Calculated properties

At the revPBE level, the (0001) surface of MoPb2 (P6422) (12.6 Å film) (remark: doubtful: the cell's symmetry or starting geometry may have kept it from a lower structure) shows a vacuum work function of 3.7 eV. At the RPBE level, a (100) thin film of ordered PtGe0.5Si0.5 (thickness ≈ 8 Å, indexed as {110} in the underlying tetragonal cell, Ta substituted for the outermost Ge) shows a vacuum work function of 4.5 eV. At the GGA-PBEsol level, an isolated sheet of Ge4H (Cl substitution at the outermost H sites) shows a vacuum work function of 5.5 eV. At the GGA-PBE level, a (100) film of TiSi (about 11 Å thick, with Hf for the outermost Ti) shows a vacuum work function of 3.5 eV. At the GGA-PBEsol level, a (10-11)-oriented surface of GeSb2Te4 (R-3m) (3.7 Å slab) shows a vacuum work function of 4.9 eV. According to GGA-PBE, a (110)-oriented surface of TaWMo2 (Fm-3m) (6.7 Å slab) has a vacuum work function of 4.9 eV. At the GGA-PBEsol level, a (001)-oriented surface of ullmannite-type PdSbSe (12.6 Å slab) shows a vacuum work function of 4.8 eV. According to GGA-PBEsol, a (001)-oriented surface of FeCrSi2 (P2_1) (13.5 Å slab) has a vacuum work function of 4.7 eV. At the BLYP level, a (001)-oriented surface of TaSi2 (I4/mmm) (12.3 Å slab) shows a vacuum work function of 3.8 eV. In the lab, TaSi2 (P6422) shows a work function of 4.75 eV. At the DFT-LDA level, a (010)-oriented surface of h-TiAl2 (6.0 Å slab) shows a vacuum work function of 4.2 eV. At the r2SCAN+rVV10+SOC level, a (10-10)-oriented surface of AuCuSn2 (P-3m1) (11.0 Å slab) shows a vacuum work function of 4.6 eV. According to DFT-LDA, a (110) thin film of In (~13 Å thick, outermost In replaced by W) has a vacuum work function of 5.3 eV. According to vdW-DF-cx, a sheet of BaZrTe6 (Amm2) (2 layers) (remark: doubtful) has a vacuum work function of 4.5 eV. According to GGA-PBE, the (001) surface of CoAl2 (I4/mmm) (8.3 Å film) has a vacuum work function of 3.3 eV. At the optB88-vdW level, the (101) surface of CuAl2-type Ta2Ni (I4/mcm) (9.6 Å film) shows a vacuum work function of 4.0 eV. At the GGA-PBE level, a (001)-oriented surface of Ag (Fm-3m) (12.0 Å slab) shows a vacuum work function of 4.0 eV. Measurements on the (001) surface of Ag (Fm-3m) find a work function of 4.64 eV (fcc, single crystal, (001) face). At the GGA-PBEsol level, a (001)-oriented surface of B20 NiSi (P2_13) (4.5 Å slab) shows a vacuum work function of 4.9 eV. Experiment gives NiSi (Pnma) a work function of 4.82 eV. At the optB88-vdW level, an isolated sheet of ordered GeSb2Se0.5Te3.5 (Cm) (2 monolayers) (remark: doubtful) shows a vacuum work function of 4.4 eV. At the GGA-PBE level, a sheet of GeBiSbTe4 (R3m) (2 layers) (remark: doubtful) shows a vacuum work function of 5.2 eV. According to GGA-PBEsol, a (100)-oriented surface of Ca2MgPdZn (Imm2) (6.5 Å slab) has a vacuum work function of 3.4 eV. At the GGA-PBE level, an isolated sheet of HfSeTe (P3m1) (2 monolayers) (remark: doubtful) shows a vacuum work function of 4.3 eV. At the GGA-PBEsol level, a (100)-oriented surface of α-MoSi2 (4.8 Å slab) shows a vacuum work function of 4.8 eV. Experimentally, MoSi2 (I4/mmm) has a work function of 4.73 eV. At the GGA-PBEsol level, a (110)-oriented surface of NbW6 (C2/m) (8.8 Å slab) shows a vacuum work function of 4.3 eV. At the GGA-PBEsol level, a (11-20)-oriented surface of ordered Hf0.5Zr0.5Se2 (R-3m) (9.9 Å slab) shows a vacuum work function of 4.9 eV. According to DFT-LDA, an isolated sheet of NiGaS2Br2 (Pmm2) (thickness 1 layer) (remark: doubtful) has a vacuum work function of 6.0 eV. According to r2SCAN meta-GGA, a (10-10)-oriented surface of ScAgGe (P-62m) (3.9 Å slab) has a vacuum work function of 4.1 eV. According to r2SCAN+rVV10+SOC, an isolated sheet of InGaNSb (Cm) (2 monolayers) (remark: doubtful) has a vacuum work function of 4.7 eV. According to MS2, a (001) thin film of ordered Mg0.5Zn0.5O (~11 Å thick, outermost Zn replaced by Hg) has a vacuum work function of 3.5 eV. At the GGA-PBE level, a (001) thin film of MnP (~9 Å thick, outermost P replaced by As) shows a vacuum work function of 4.8 eV. At the WC level, a (110)-oriented surface of body-centered cubic Nb (11.7 Å slab) shows a vacuum work function of 4.9 eV. Experimentally, it has a work function of 4.63 eV ((110) face). According to GGA-PBEsol, a (010)-oriented surface of BiSbSTe2 (Pm) (6.3 Å slab) (remark: doubtful) has a vacuum work function of 4.8 eV. At the GGA-PBE level, an isolated sheet of 1T-TiSe2 (4 monolayers) shows a vacuum work function of 5.3 eV.